Simulation summary

rubidium potassium sodium telluride Rb2KNaTe4 (space group #187)
functional: GGA-PBE
mean atomic volume: 44.6 Å^3/atom

RbOCN (space group #129)
functional: r²SCAN
heat of formation: -1.07 eV atom⁻¹

lithium vanadium oxide Li2VO3 (space group #70)
functional: r²SCAN+U
density: 3.67 g cm⁻³
E_hull (compound itself excluded from the hull): 31 meV atom⁻¹

calcium thorium aluminum carbide CaThAl4C4 (space group #164)
functional: r²SCAN
r2SCAN square-wire resistivity ρ (w = 8 nm, T = 300 K): 59.5 micro-ohm cm

Mg5Ga2Sn (space group P4/mmm)
functional: r²SCAN, from the optical spectrum
Drude plasma energy ħω_p: 7.77 eV

potassium phosphide K2P3 (space group #69)
functional: r²SCAN
net spin moment: 0.00 μB/atom

tantalum sulfide TaS3 (space group #11)
functional: r²SCAN+rVV10
density: 6.37 g cm⁻³
E_hull (compound itself excluded from the hull): 46 meV atom⁻¹
E_coh: 5.31 eV atom⁻¹
total density of states (TDOS) at E_F: 0.23 per eV per atom
experimental value: TaS3 (phase not stated): density = 5.959 g/cm³ (x-ray)

sodium zinc oxide Na2Zn2O3 (space group #12)
functional: r²SCAN
calculated band-gap energy: 1.68 eV

lutetium silver selenide LuAgSe2 (space group #113), start: r²SCAN
functional: G₀W₀@r²SCAN
min. E_g^dir (G0W0, r2SCAN start): 2.07 eV
E_g,dir − E_g (G0W0 on r2SCAN): 0.00 eV

lanthanum yttrium aluminum oxide LaYAl2O6 (space group #155)
functional: r²SCAN
mean atomic volume: 10.6 Å^3/atom

intermetallic NaLi5Sn2 (space group #166)
functional: r²SCAN, from the optical spectrum
Drude plasma energy ħω_p: 5.20 eV

strontium gold germanide SrAuGe (space group #187)
functional: GGA-PBE
mean atomic volume: 25.4 Å^3/atom

barium rhenium oxide Ba16Re6O37 (space group #12)
functional: HSE
calculated minimum direct energy gap: 2.58 eV

cesium gold telluride CsAuTe (space group #51)
functional: r²SCAN
net spin moment: 0.00 μB/atom

Ga11P9Se2S (space group #24)
functional: HSE
heat of formation: -0.56 eV atom⁻¹

ruthenium tin boride Ru4SnB2 (space group #140)
functional: r²SCAN
net spin moment: 0.00 μB/atom

TlAlS2 (space group I4/mcm)
functional: r²SCAN+rVV10, averaged at 300 K
average effective mass of holes: 0.643 m_e

calcium magnesium titanium oxide Ca5MgTi6O18 (space group #143)
functional: DD-r²SCANH
calculated band-gap energy: 5.13 eV

TeI (space group #166)
functional: optB86b-vdW
density: 5.82 g cm⁻³
E_hull (compound itself excluded from the hull): -2 meV atom⁻¹
experimental value: TeI (β, C2/m): density = 5.57 g/cm³ (single crystal, observed density, direct density measurement)

rubidium cadmium fluoride RbCdF3 (space group #221)
functional: r²SCAN+rVV10
static ε_r: 11.3

Li2BeSiS4 (space group P-42m)
functional: r²SCAN
calculated minimum direct energy gap: 2.67 eV

chalcopyrite CdSnP2 (space group #122)
functional: HSE
calculated band-gap energy: 1.15 eV
experimental value: band gap = 1.17 eV

AlSiP3 (space group #62)
functional: DD-r²SCANH
calculated band-gap energy: 0.88 eV

lithium copper sulfide LiCuS (space group #129)
functional: HSE
calculated minimum direct energy gap: 2.33 eV

mercury platinum sulfide HgPt2S3 (space group #119)
functional: HSE
mean atomic volume: 20.7 Å^3/atom

cesium osmium tungsten oxide Cs2OsWO8 (space group #121), gap: HSE06, wavelength: 589, thickness: 500
functional: r²SCAN with independent particles and HSE06's gap, where absorption reaches 1 per μm
optical absorption edge taken at α = 1 μm⁻¹: 2.13 eV

AcBO3 (space group #160)
functional: HSE
calculated band-gap energy: 5.71 eV

cesium tungsten oxide CsW3O9 (space group #191)
functional: r²SCAN+rVV10
heat of formation: -2.43 eV atom⁻¹

CaLuSe2 (space group I41/amd)
functional: r²SCAN
heat of formation: -2.02 eV atom⁻¹

calcium beryllium titanium nitride Ca3BeTiN4 (space group #52)
functional: GGA-PBEsol
density: 3.26 g cm⁻³

WAlB MAB phase
functional: r²SCAN
plasmonic FOM (−Re ε/Im ε) at 633 nm: 0.00
reflectivity at 633 nm: 38 %
polarization-dependent reflectance difference (633 nm): 16 points
ratio of the second-largest to the largest principal plasma energy: 0.76

lead lanthanum aluminum sulfide PbLaAlS4 (space group #4)
functional: r²SCAN
mean atomic volume: 24.6 Å^3/atom